Calculations on CaCd2O3 (P-3m1, trigonal) with HSE06 hybrid DFT yield a theoretical direct band gap of 2.33 eV.

With r²SCAN+rVV10, we obtain for LiZnN (lithium zinc nitride) (F-43m, cubic) a theoretical direct band gap of 1.06 eV. Measurements on it find a band gap of 1.91 eV (at an unstated temperature).

With HSE06 hybrid DFT, we obtain for alpha-tricalcium dinitride a theoretical direct band gap of 2.09 eV. As measured, it has a band gap of 1.55 eV (α, anti-bixbyite).

With r²SCAN+U+rVV10, we obtain for AsCu2O7V (Cm, monoclinic) a theoretical direct band gap of 2.26 eV.

With HSE06 hybrid DFT, we obtain for LaO9Sb3 (Cmcm, orthorhombic) a theoretical direct band gap of 3.51 eV.

With HSE06 hybrid DFT, we obtain for YBO3 (Cmcm) a theoretical direct band gap of 7.12 eV and a theoretical band gap including spin-orbit coupling of 7.08 eV.

Calculations on InF3 (indium trifluoride) (C2/m, monoclinic) with r2SCAN meta-GGA yield a theoretical direct band gap of 5.13 eV. In experiments on InF3 (R-3c), the band gap is 8.2 eV.

With r2SCAN meta-GGA, we obtain for CaGd3Li2O12Ru2 (P1, triclinic) a theoretical direct band gap of 0.16 eV.

Calculations on CuF6Ta (R-3, rhombohedral) with HSE06 hybrid DFT yield a theoretical direct band gap of 2.78 eV and a theoretical band gap including spin-orbit coupling of 2.63 eV.

Calculations on AlO6Sc3 (R-3, rhombohedral) with HSE06 hybrid DFT yield a theoretical direct band gap of 6.36 eV.

With HSE06 hybrid DFT, we obtain for GaLuO3 (P6_3cm, hexagonal) a theoretical direct band gap of 4.69 eV.

Calculations on As2BaO6 (C2/c, monoclinic) with HSE06 hybrid DFT yield a theoretical direct band gap of 4.97 eV and a theoretical band gap including spin-orbit coupling of 4.97 eV.